DFT results

When MgZn3O4 [I4/mmm] is calculated with AFQMC on the volume (with the RPA's size correction), the equilibrium volume V0 from auxiliary-field QMC is 9.70 Å³/atom, the relative AFQMC correction to the equilibrium volume is 0.8 % and the B0 (AFQMC) is 168 GPa.
We ran AFQMC on the volume (with the RPA's size correction) on LiSbO3 [Pnna] and found that its equilibrium volume V0 from auxiliary-field QMC is 10.81 Å³/atom, its relative AFQMC correction to the equilibrium volume is -0.2 % and its B0 (AFQMC) is 110 GPa. When it is measured, the volume is 10.78 Å³/atom (diffraction).
We ran AFQMC on the volume (with the RPA's size correction) on Ba2ThSnO6 [R-3] and found that its equilibrium volume V0 from auxiliary-field QMC is 16.21 Å³/atom, its relative AFQMC correction to the equilibrium volume is -0.1 % and its B0 (AFQMC) is 133 GPa.
When MgSnP2 [I-42d] is calculated with AFQMC on the volume (with the RPA's size correction and r2SCAN's curve), the equilibrium volume V0 from auxiliary-field QMC is 24.63 Å³/atom and the B0 (AFQMC) is 67 GPa.
When scheelite-type ZrSiO4 is calculated with AFQMC on the volume (with the RPA's size correction and r2SCAN's curve), the equilibrium volume V0 from auxiliary-field QMC is 9.77 Å³/atom and the B0 (AFQMC) is 249 GPa. When it is measured, the volume is 9.81 Å³/atom (diffraction). When ZrSiO4 (I41/amd) is measured, the bulk modulus is 224.5 GPa (single crystal, isothermal).
When BiThPaO6 [Imm2] is calculated with AFQMC on the volume (with the RPA's size correction and r2SCAN's curve), the equilibrium volume V0 from auxiliary-field QMC is 13.99 Å³/atom and the B0 (AFQMC) is 193 GPa.
When MgZn2GaN3 [R3m] is calculated with AFQMC on the volume (with the RPA's size correction and r2SCAN's curve), the equilibrium volume V0 from auxiliary-field QMC is 11.82 Å³/atom and the B0 (AFQMC) is 157 GPa.
When RbRaAs [F-43m] is calculated with AFQMC on the volume (with the RPA's size correction), the equilibrium volume V0 from auxiliary-field QMC is 43.42 Å³/atom, the relative AFQMC correction to the equilibrium volume is -1.8 % and the B0 (AFQMC) is 21 GPa.
When Y2MgAl4TiO12 [Pm] is calculated with AFQMC on the volume (with the RPA's size correction), the equilibrium volume V0 from auxiliary-field QMC is 9.58 Å³/atom, the relative AFQMC correction to the equilibrium volume is 0.2 % and the B0 (AFQMC) is 210 GPa.
When Ag2Th2N2TeSe [P4mm] is calculated with AFQMC on the volume (with the RPA's size correction), the equilibrium volume V0 from auxiliary-field QMC is 20.77 Å³/atom, the relative AFQMC correction to the equilibrium volume is -1.4 % and the B0 (AFQMC) is 81 GPa.
When NaAgSc2Se4 [R-3m] is calculated with AFQMC on the volume (with the RPA's size correction), the equilibrium volume V0 from auxiliary-field QMC is 22.19 Å³/atom, the relative AFQMC correction to the equilibrium volume is -1.4 % and the B0 (AFQMC) is 59 GPa.
When Th2TiWN6 [R3] is calculated with AFQMC on the volume (with the RPA's size correction), the equilibrium volume V0 from auxiliary-field QMC is 12.61 Å³/atom and the relative AFQMC correction to the equilibrium volume is -0.4 %.
We ran AFQMC on the volume (with the RPA's size correction and r2SCAN's curve) on MgW2N4 [R-3m] and found that its equilibrium volume V0 from auxiliary-field QMC is 9.54 Å³/atom and its B0 (AFQMC) is 308 GPa.
We ran AFQMC on the volume (with the RPA's size correction) on zircon-type ScPO4 [I41/amd] and found that its equilibrium volume V0 from auxiliary-field QMC is 10.42 Å³/atom, its relative AFQMC correction to the equilibrium volume is -0.7 % and its B0 (AFQMC) is 169 GPa. Experimentally, ScPO4 (I41/amd) has a volume of 10.43 Å³/atom (diffraction).
When Lu2BeO4 [I4/mmm] is calculated with AFQMC on the volume (with the RPA's size correction and r2SCAN's curve), the equilibrium volume V0 from auxiliary-field QMC is 10.05 Å³/atom and the B0 (AFQMC) is 206 GPa.
When Mg3GaN3 [P2/m] is calculated with AFQMC on the volume (with the RPA's size correction), the equilibrium volume V0 from auxiliary-field QMC is 12.23 Å³/atom, the relative AFQMC correction to the equilibrium volume is 0.8 % and the B0 (AFQMC) is 132 GPa.